| crystal | space group | theory | result | measured |
|---|---|---|---|---|
| γ-Ca2SiO4 | Pnma | first-order quasi-harmonic phonons in HSE06 (with r2SCAN's k-mesh correction) | V(300 K) from first-order QHA with HSE06 13.95 Å³ per atom; fraction of the positive expansion contribution compensated by NTE modes (mode Grüneisen parameter γ_i < 0) at room temperature, calculated with HSE06 4 % | volume = 13.81 Å³/atom (diffraction) |
| CdSiBi2 | #122 | Boltzmann equation in r2SCAN+rVV10 | wave-like tunneling fraction of the lattice thermal conductivity at room temperature from the Boltzmann transport equation with r2SCAN 6.58 %; average relative linewidth ⟨Γ/ω⟩ at room temperature from the r2SCAN phonon Boltzmann equation 2.89 % | - |
| antiperovskite Ca3SnO | - | r2SCAN meta-GGA | a-axis lattice thermal conductivity at room temperature (r2SCAN, phonon BTE) 6.97 W m⁻¹ K⁻¹; b-axis κ_l at room temperature obtained by solving the BTE with the r²SCAN functional 6.97 W m⁻¹ K⁻¹; lattice thermal conductivity κ_L in the c direction at room temperature from the phonon BTE with the r2SCAN functional 6.97 W m⁻¹ K⁻¹; MFP below which phonons contribute 50% of κ_lat at room temperature (r²SCAN, BTE) 13.1 nm; lattice contribution to the thermal conductivity at room temperature (directional average, single isotope per element, r2SCAN + BTE) 7.15 W m⁻¹ K⁻¹; r2SCAN BTE 4ph share of heat-carrying phonon scattering at room temperature 10.2 % | Ca3SnO (Pm-3m): thermal conductivity = 1.7 W/(m K) (polycrystal, doped, 290 K, four-contact measurement) |
| Ba3Fe2WO9 | P63mc | r2SCAN+U | atomic volume 14 Å³ per atom | - |